Calculated properties

Ba2AgReO6 (Fm-3m) was studied in HSE06 hybrid DFT, where its computed E$_g$^dir equals 2.37 eV and its computed fundamental gap including spin–orbit effects equals 2.07 eV. LiAg$_3$Ti$_2$O$_6$ (No. 12) was studied in HSE06 hybrid DFT, where its computed E$_g$^dir equals 2.79 eV and its computed fundamental gap including spin–orbit effects equals 2.72 eV. Al2Mo3N6 (P6322) was studied in HSE06 hybrid DFT, where its computed E$_g$^dir equals 1.54 eV and its computed fundamental gap including spin–orbit effects equals 1.06 eV. Ba6Ca2As2Te5 (R-3m) was studied in HSE06 hybrid DFT, where its computed E$_g$^dir equals 2.29 eV and its computed fundamental gap including spin–orbit effects equals 1.98 eV. When BiGaTeO6 (P312) is measured, the band gap is 3.49 eV (298 K, UV-vis diffuse reflectance). Within HSE06 hybrid DFT, BiGaTeO$_6$ (No. 163) is found to have a computed E$_g$^dir of 4.02 eV, a computed fundamental gap including spin–orbit effects of 3.11 eV, a volumetric mass density of 7.23 g/cm3 and an energy above the lowest-energy combination of other phases of -35 meV per atom. RbTa3O7(O2) (C2/m) was studied in HSE06 hybrid DFT, where its computed E$_g$^dir equals 4.04 eV, its computed fundamental gap including spin–orbit effects equals 4.02 eV, its volumetric mass density equals 6.65 g/cm3 and its energy above the lowest-energy combination of other phases equals 89 meV per atom. La$_3$Ga$_2$CrO$_9$ (No. 5) was studied in r2SCAN+U, where its computed E$_g$^dir equals 3.60 eV. Bi$_2$OF$_4$ (No. 63) was studied in HSE06 hybrid DFT, where its computed E$_g$^dir equals 4.45 eV and its computed fundamental gap including spin–orbit effects equals 3.49 eV.